[DFT (r2SCAN)] magnesium fluoride [#162]: mean atomic volume = 10.7 Å^3/atom; vs experiment: MgF2 (P42/mnm): volume = 10.73 Å³/atom (diffraction)
[r²SCAN+rVV10] K2NiP2 [Cmcm]: mean atomic volume = 23.8 Å^3/atom; vs experiment: volume = 24.76 Å³/atom (diffraction)
[DFT (r2SCAN)] LaLu5Rh4 [#123]: mean atomic volume = 21.4 Å^3/atom
[DFT (r2SCAN)] RhSbTe [#198]: mean atomic volume = 22.4 Å^3/atom
[DFT (r2SCAN)] LaAgCdP2 [#156]: mean atomic volume = 22.5 Å^3/atom
[DFT (r2SCAN)] BaCu2O2 [#69]: mean atomic volume = 14.9 Å^3/atom; vs experiment: BaCu2O2 (I41/amd): volume = 16.48 Å³/atom (diffraction)
[DFT (r2SCAN)] PdAgAl4 [#123]: mean atomic volume = 17.8 Å^3/atom
[DFT (r2SCAN)] beta-lithium orthotantalate [#15]: mean atomic volume = 9.3 Å^3/atom; vs experiment: volume = 9.43 Å³/atom (293 K, diffraction)
[DFT (r2SCAN)] CsNi2Se2 [Cmmm]: mean atomic volume = 23.5 Å^3/atom
[DFT (r2SCAN)] Ti2BS [P63/mmc]: mean atomic volume = 13.3 Å^3/atom
[r²SCAN+rVV10] AlCrO3 [#148]: mean atomic volume = 9.0 Å^3/atom
[r²SCAN+rVV10] Li3Si2 [#166]: mean atomic volume = 14.4 Å^3/atom
[DFT (r2SCAN)] Sr6Si2NH [#146]: mean atomic volume = 30.9 Å^3/atom
[r²SCAN+rVV10] LiSr2CuH6 [#139], treated as non-magnetic: mean atomic volume = 10.6 Å^3/atom
[DFT (r2SCAN)] RbSnAs [#186]: mean atomic volume = 33.7 Å^3/atom
[r²SCAN+rVV10] Mo2O6·H2O [#146]: mean atomic volume = 13.3 Å^3/atom
[DFT (PBEsol)] NaMgCoH6 [#216]: mean atomic volume = 7.8 Å^3/atom
[r²SCAN+rVV10] K4Li3Be3(BF4)F12 [P3]: mean atomic volume = 13.6 Å^3/atom
[r²SCAN+rVV10] CdTaS2 [#194]: mean atomic volume = 20.2 Å^3/atom
[r²SCAN+rVV10] LiBeP [#166]: mean atomic volume = 13.3 Å^3/atom; vs experiment: LiBeP (P4/nmm): volume = 13.15 Å³/atom (diffraction)
[DFT (r2SCAN)] KSb2 [#227]: mean atomic volume = 31.8 Å^3/atom
[r²SCAN+rVV10] LaSbF6 [Amm2]: mean atomic volume = 13.6 Å^3/atom
[r²SCAN+rVV10] niobium dioxyfluoride [#123]: mean atomic volume = 15.1 Å^3/atom
[DFT (r2SCAN)] RbAu5P2 [#139]: mean atomic volume = 30.2 Å^3/atom